Calculated properties

When Sr3RuO6 in R-3 is calculated with r2SCAN meta-GGA, the compression modulus is 98 GPa.
We ran r2SCAN meta-GGA on BaPt$_2$As$_2$ in I4/mmm, tetragonal and found that its mean atomic volume is 21.0 A^3/atom.
When KAgSe in P4/nmm is calculated with AFQMC on cohesion (with the RPA's size correction), the auxiliary-field QMC cohesive energy E$_{coh}$ is 2.88 eV per atom and the relative correlation contribution to the cohesive energy is 45 %.
When Ce$_6$Mg$_{23}$Si in Fm$\bar{3}$m, cubic is calculated with r2SCAN meta-GGA (remark: the magnetic order is undecided), the largest atomic magnetic moment is 1.04 μB, the magnetic polarization J is 0.12 T, the Fermi-level spin polarization magnitude is 17 % and the energy gain of the FM state over the most stable alternative spin configuration is 1 meV per magnetic atom.
When LiSrPO$_4$ (lithium strontium orthophosphate) in P6$_1$, hexagonal is calculated with HSE06 hybrid DFT, the theoretical direct gap E$_g$^dir is 7.13 eV.
When ZrGeO4 in I41/a is calculated with r2SCAN meta-GGA, the compression modulus is 226 GPa. Experimentally, it has a bulk modulus of 238 GPa (high-pressure angle-dispersive powder X-ray diffraction).
We ran LAK on SrBe$_2$P$_2$ in I4/mmm, tetragonal and found that its formation energy from the elements is -0.77 eV per atom.
We ran r2SCAN meta-GGA on the (310) surface of Fe$_5$Co$_4$Ge in C2/m, monoclinic and found that its surface energy is 2.46 J/m².
When the (20$\bar{1}$) surface of ZrCl$_4$ (zirconium chloride) in P2/c, monoclinic is calculated with r2SCAN+rVV10, the surface energy is 0.20 J/m².
We ran r2SCAN+rVV10 on Mg2ZnS3 in Cc and found that its compression modulus is 67 GPa.
We ran HSE06 hybrid DFT on Y$_3$InN$_2$ in P6$_3$/mmc, hexagonal and found that its theoretical band gap is 0.00 eV.
When Hf3ZrC2 in R-3m is calculated with r2SCAN meta-GGA, the mean atomic volume is 16.6 A^3/atom.
We ran r2SCAN+U on CaCoF$_6$ in P$\bar{1}$, triclinic (remark: the magnetic order is undecided) and found that its magnetic moment is 0.00 Bohr magnetons per atom.
We ran diffusion Monte Carlo on cohesion (with LDA's fixed nodes, against r2SCAN) on Ba$_5$P$_4$ in Cmce, orthorhombic and found that its diffusion Monte Carlo correction to the cohesive energy is -0.12 eV per atom.
We ran r2SCAN meta-GGA on PbCu$_2$SeS$_2$ in Cmc2$_1$, orthorhombic and found that its theoretical band gap is 0.00 eV.
When Ta$_3$Al$_2$Si$_4$ in C2, monoclinic is calculated with r2SCAN meta-GGA, the theoretical band gap is 0.00 eV.
We ran r2SCAN meta-GGA on Mg$_3$Ni$_7$As$_4$ in C2/m, monoclinic and found that its compression modulus is 131 GPa.
When Na$_2$TaH$_6$ in P$\bar{6}$2m, hexagonal is calculated with r2SCAN meta-GGA, the density ρ is 4.62 g/cm³, the ΔE vs. competing phases is -16 meV/atom, the atomisation energy per atom is 2.91 eV per atom and the total DOS at the Fermi energy is 0.26 per eV per atom.
When NiB$_2$O$_4$ (nickel(II) metaborate) in C2/c, monoclinic is calculated with r2SCAN meta-GGA, the theoretical direct gap E$_g$^dir is 2.94 eV.
When wolframite-type zinc molybdenum oxide is calculated with r2SCAN+U, the formation energy from the elements is -1.90 eV per atom. When ZnMoO4 (P-1) is measured, the formation enthalpy is -1139.7 kJ/mol.
When the (312) surface of Mn$_2$AlSi in I4/mmm, tetragonal is calculated with r2SCAN meta-GGA, the surface energy is 1.65 J/m².
We ran G0W0 with the Bethe-Salpeter equation (from r2SCAN) on Rb$_3$BAs$_2$ in C2/c, monoclinic (remark: estimated for the indirect exciton, with the direct one at 2.46 eV) and found that its theoretical E$_g$^opt (G0W0+BSE) is 2.08 eV.
When Sr3Y4O9 in R32 is calculated with HSE06 hybrid DFT, the theoretical direct gap E$_g$^dir is 4.98 eV.
When Ca2RhCu3 in R-3m is calculated with r2SCAN meta-GGA, the modulus of elasticity in shear is 36 GPa and the Young's modulus (Y) is 96 GPa.